DFT results

We ran TM on lutetium sesquisulfide (Lu2S3) in Pnma (uniaxial strain ε = -1% along [001]) and found that its theoretical Eg is 0.71 eV. As measured, unstrained Lu2S3 (R-3c) has a band gap of 3.2 eV.